DFT results

At the DFT-r2SCAN level, Pb2Ca2SbBiS [I4mm] shows an atomic volume of 32.4 Å^3/atom.
At the DFT-PBEsol level, Ta4Ru5Zn [P4/mmm] shows an atomic volume of 15.1 Å^3/atom.
At the HSE06+D3 level, YHBrI [R3m] shows an atomic volume of 24.9 Å^3/atom.
At the DFT-r2SCAN level, ScPt5Sb [P4/mmm] shows an atomic volume of 17.3 Å^3/atom.
In experiments on Ag (P63/mmc), the volume is 17.81 Å³/atom (diffraction). At the DFT (LDA) level, hcp Ag shows an atomic volume of 16.1 Å^3/atom.
At the PET-OMat-S (machine-learned potential) level, Sc2InAlN4 [P4mm] shows an atomic volume of 11.3 Å^3/atom.
At the DFT-PBEsol level, In4AsP3S4 [Cm] shows an atomic volume of 20.3 Å^3/atom.
According to DFT-HSE06, Pd6AgAl2 [Fmmm] has an atomic volume of 14.9 Å^3/atom.
In experiments on MgB2 (P6/mmm), the volume is 9.68 Å³/atom (diffraction). According to DFT-r2SCAN, AlB2-type MgB2 [P6/mmm] has an atomic volume of 9.5 Å^3/atom.
At the DFT-r2SCAN level, MgNi3 [P63/mmc] shows an atomic volume of 11.9 Å^3/atom.
According to PET-OMAD-S (machine-learned potential), Hf2Zr10AlGaSb4 [Imm2] has an atomic volume of 21.4 Å^3/atom.
According to MACE-MPA-0 (machine-learned potential), Mn5FePt2Ni8 [P-1] has an atomic volume of 12.4 Å^3/atom.
Experiment gives NpAs (Fm-3m) a volume of 24.67 Å³/atom (diffraction). According to DFT-PBEsol, B2 NpAs has an atomic volume of 20.2 Å^3/atom.
At the HSE06+D3 level, WMoSe2Te2 [C2/m] shows an atomic volume of 22.4 Å^3/atom.
According to DFT-HSE06, In3Al2As4Sb [Imm2] has an atomic volume of 27.3 Å^3/atom.
According to DFT-PBEsol, Cu5Al2Si [I4/mmm] has an atomic volume of 12.3 Å^3/atom.
At the vdW-DF2 level, CaSnSeS [I-4m2] shows an atomic volume of 27.8 Å^3/atom.
At the DFT-r2SCAN level, ZrTi6Si4 [R-3m] shows an atomic volume of 16.0 Å^3/atom.
According to EAM (force field), Fe3Co3Pt2Ni2 [P4mm] (remark: doubtful: it relaxed to a cell whose proportions differ from the given one's by over 8%) has an atomic volume of 11.6 Å^3/atom.
According to DFT-PBEsol, Au2Al2STe3 [P1] has an atomic volume of 26.3 Å^3/atom.
According to DFT-r2SCAN, In4GaAs2Sb3 [I-4m2] has an atomic volume of 31.2 Å^3/atom.
At the DFT-HSE06 level, InAl2NP2 [Imm2] shows an atomic volume of 18.2 Å^3/atom.
According to DFT-PBEsol, PdAuBi6 [R-3] has an atomic volume of 27.5 Å^3/atom.
At the DFT-r2SCAN level, MgFe3C [Pm-3m] (remark: doubtful) shows an atomic volume of 11.8 Å^3/atom.
At the r2SCAN+D3(BJ) level, Cs2SbOF5 [I4mm] shows an atomic volume of 21.2 Å^3/atom.
At the rVV10 level, NbMo3S4Se4 [Cm] shows an atomic volume of 20.2 Å^3/atom.
At the DFT-PBEsol level, Mg5Sb [Cmmm] shows an atomic volume of 22.5 Å^3/atom.
At the DFT-r2SCAN level, Sc2GeS [R-3m] shows an atomic volume of 19.5 Å^3/atom.
According to DFT-PBEsol, Co2Ti3Ge4 [C2/m] has an atomic volume of 14.3 Å^3/atom.
According to DFT-r2SCAN, BaCuO2 [P4/mmm] has an atomic volume of 15.1 Å^3/atom.
Experiment gives MgMoO4 (C2/m) a volume of 13.23 Å³/atom (293 K, diffraction). According to DFT-HSE06, MgMoO4 [P4/nbm] has an atomic volume of 10.7 Å^3/atom.
When CeTi2O6 (C2/c) is measured, the volume is 12.28 Å³/atom (diffraction). According to DFT-r2SCAN, CeTi2O6 [P-31m] has an atomic volume of 12.1 Å^3/atom.